Computed values

r²SCAN predicts that TiIrSi [Pnma] has a largest phonon frequency in the Brillouin zone of 457 1/cm, an average phonon frequency of 233 1/cm, a first-moment Debye temperature of 448 K, a largest frequency gap in the phonon band structure of 61 1/cm, a ZPE of 43.4 meV per atom and a specific isochoric heat capacity cv at T = 298 K of 0.246 J/g·K.

r2SCAN+U predicts that KFe(HPO3)2 [P63mc] has a largest phonon frequency in the Brillouin zone of 2561 1/cm, an average phonon frequency of 613 1/cm, a first-moment Debye temperature of 1175 K, a largest frequency gap in the phonon band structure of 1347 1/cm, a ZPE of 113.9 meV per atom and a specific isochoric heat capacity cv at T = 298 K of 0.717 J/g·K.

r²SCAN gives La2NSeF [C2/m] a largest phonon frequency in the Brillouin zone of 551 1/cm, an ωLO,max at Γ of 551 1/cm, an average phonon frequency of 208 1/cm, a first-moment Debye temperature of 400 K, a largest frequency gap in the phonon band structure of 13 1/cm and a ZPE of 38.8 meV per atom.

r²SCAN gives C14 ZrAl2 a largest phonon frequency in the Brillouin zone of 482 1/cm, an average phonon frequency of 243 1/cm, a first-moment Debye temperature of 466 K, a largest frequency gap in the phonon band structure of 0 1/cm, a ZPE of 45.2 meV per atom and a specific isochoric heat capacity cv at T = 298 K of 0.455 J/g·K.

r²SCAN gives LiHoSe2 [R-3m] a largest phonon frequency in the Brillouin zone of 318 1/cm, an ωLO,max at Γ of 317 1/cm, an average phonon frequency of 139 1/cm, a first-moment Debye temperature of 268 K, a largest frequency gap in the phonon band structure of 0 1/cm and a ZPE of 25.9 meV per atom.

r²SCAN gives VAl10 [Fd-3m] a largest phonon frequency in the Brillouin zone of 440 1/cm, an average phonon frequency of 246 1/cm, a first-moment Debye temperature of 471 K, a largest frequency gap in the phonon band structure of 0 1/cm, a ZPE of 45.7 meV per atom and a specific isochoric heat capacity cv at T = 298 K of 0.753 J/g·K.

r²SCAN predicts that Nb5Ge3B [P63/mcm] has a largest phonon frequency in the Brillouin zone of 591 1/cm, an average phonon frequency of 228 1/cm, a first-moment Debye temperature of 438 K, a largest frequency gap in the phonon band structure of 157 1/cm, a ZPE of 42.5 meV per atom and a specific isochoric heat capacity cv at T = 298 K of 0.288 J/g·K.

r²SCAN gives SrZr4(AsO4)6 [R-3] a largest phonon frequency in the Brillouin zone of 1024 1/cm, an ωLO,max at Γ of 1024 1/cm, an average phonon frequency of 398 1/cm, a first-moment Debye temperature of 763 K, a largest frequency gap in the phonon band structure of 281 1/cm and a ZPE of 74.0 meV per atom.

r²SCAN gives Ti3NbN4 [Pm-3m] a largest phonon frequency in the Brillouin zone of 645 1/cm, an average phonon frequency of 363 1/cm, a first-moment Debye temperature of 697 K, a largest frequency gap in the phonon band structure of 206 1/cm, a ZPE of 67.5 meV per atom and a specific isochoric heat capacity cv at T = 298 K of 0.518 J/g·K.

r²SCAN predicts that Sr2PtN2 [I4/mmm] (remark: may be too low, without LO-TO splitting) has a largest phonon frequency in the Brillouin zone of 743 1/cm.

r²SCAN predicts that Na4Ga3Ge3O12Cl sodalite has a largest phonon frequency in the Brillouin zone of 876 1/cm, an average phonon frequency of 358 1/cm, a first-moment Debye temperature of 687 K, a largest frequency gap in the phonon band structure of 169 1/cm, a ZPE of 66.6 meV per atom and a specific isochoric heat capacity cv at T = 298 K of 0.585 J/g·K.

r²SCAN predicts that NdPO4 [P6222] has a largest phonon frequency in the Brillouin zone of 1156 1/cm, an ωLO,max at Γ of 1156 1/cm, an average phonon frequency of 466 1/cm, a first-moment Debye temperature of 893 K, a largest frequency gap in the phonon band structure of 319 1/cm and a ZPE of 86.6 meV per atom.

r2SCAN+U predicts that TaVO4 [C2/m] has a largest phonon frequency in the Brillouin zone of 974 1/cm, an ωLO,max at Γ of 965 1/cm, an average phonon frequency of 385 1/cm, a first-moment Debye temperature of 738 K, a largest frequency gap in the phonon band structure of 9 1/cm and a ZPE of 71.6 meV per atom.

r²SCAN predicts that Y10Mn13C18 [I-43m] (remark: may be too low, without LO-TO splitting) has a largest phonon frequency in the Brillouin zone of 1191 1/cm.

r2SCAN+rVV10 gives HgZnTe2 [R3m] a largest phonon frequency in the Brillouin zone of 190 1/cm, an ωLO,max at Γ of 190 1/cm, an average phonon frequency of 104 1/cm, a first-moment Debye temperature of 200 K, a largest frequency gap in the phonon band structure of 0 1/cm and a ZPE of 19.3 meV per atom.

r²SCAN predicts that Ca6GeO8 [Fm-3m] has a largest phonon frequency in the Brillouin zone of 597 1/cm, an ωLO,max at Γ of 597 1/cm, an average phonon frequency of 321 1/cm, a first-moment Debye temperature of 615 K, a largest frequency gap in the phonon band structure of 0 1/cm and a ZPE of 59.6 meV per atom.

r2SCAN+U predicts that Sr3Mn2O7 [I4/mmm] has a largest phonon frequency in the Brillouin zone of 780 1/cm, an ωLO,max at Γ of 700 1/cm, an average phonon frequency of 321 1/cm, a first-moment Debye temperature of 615 K, a largest frequency gap in the phonon band structure of 7 1/cm and a ZPE of 59.6 meV per atom.

r²SCAN predicts that MgF2 [I41/amd] has a largest phonon frequency in the Brillouin zone of 632 1/cm, an ωLO,max at Γ of 632 1/cm, an average phonon frequency of 324 1/cm, a first-moment Debye temperature of 621 K, a largest frequency gap in the phonon band structure of 0 1/cm and a ZPE of 60.2 meV per atom. In experiments on MgF2 (P42/mnm), the Debye temperature is 626 K (single crystal, 173 K, from elastic constants).

r2SCAN+rVV10 gives CsTbZnSe3 [Cmcm] a largest phonon frequency in the Brillouin zone of 245 1/cm, an ωLO,max at Γ of 245 1/cm, an average phonon frequency of 120 1/cm, a first-moment Debye temperature of 230 K, a largest frequency gap in the phonon band structure of 12 1/cm and a ZPE of 22.3 meV per atom.

r²SCAN gives SrNiSi3 [I4mm] a largest phonon frequency in the Brillouin zone of 352 1/cm, an average phonon frequency of 220 1/cm, a first-moment Debye temperature of 422 K, a largest frequency gap in the phonon band structure of 10 1/cm, a ZPE of 40.9 meV per atom and a specific isochoric heat capacity cv at T = 298 K of 0.488 J/g·K. Measurements on it find a Debye temperature of 458 K (polycrystal, calorimetric, low-temperature heat capacity).

r²SCAN gives Cu2CoSnSe4 [I-42m] (remark: may be too low, without LO-TO splitting) a largest phonon frequency in the Brillouin zone of 253 1/cm.

r2SCAN+U predicts that SrMo3O6(PO4)2 [P21/m] has a largest phonon frequency in the Brillouin zone of 1213 1/cm, an ωLO,max at Γ of 1213 1/cm, an average phonon frequency of 449 1/cm, a first-moment Debye temperature of 861 K, a largest frequency gap in the phonon band structure of 42 1/cm and a ZPE of 83.5 meV per atom.

r2SCAN+rVV10 predicts that Pb2CdI6 [P-31m] has a largest phonon frequency in the Brillouin zone of 134 1/cm, an ωLO,max at Γ of 133 1/cm, an average phonon frequency of 69 1/cm, a first-moment Debye temperature of 133 K, a largest frequency gap in the phonon band structure of 0 1/cm and a ZPE of 12.9 meV per atom.

r2SCAN+U+rVV10 predicts that CsMn4Cl9 [I41/a] has a largest phonon frequency in the Brillouin zone of 286 1/cm, an ωLO,max at Γ of 286 1/cm, an average phonon frequency of 153 1/cm, a first-moment Debye temperature of 293 K, a largest frequency gap in the phonon band structure of 0 1/cm and a ZPE of 28.4 meV per atom.